Simulation summary

crystal	symmetry	case	method	average volume per atom [A^3/atom]	expt.
Nb2GaC	R3m	-	r2SCAN+SOC	14	-
post-perovskite CaSnO3	-	-	r2SCAN	12	CaSnO3 (Pm-3m): volume = 10.97 Å³/atom (diffraction)
As4Se3	Pnma	-	LDA	25	-
Cs2ZnCl5	P4/mmm	-	r2SCAN	32	-
MgCd2Zn2S5	Imm2	(001) biaxial strain, ε = -1%	PET-OMat-S (machine-learned potential)	23	-
Cd3ZnSTe3	R3m	(11-20) biaxial strain, ε = -1.5%	PET-OMat-S+D3(BJ) (machine-learned potential)	30	-
KLiCdTe2	I-4m2	-	WC	30	-
BaAuMg2Si	I4mm	-	PBEsol	24	-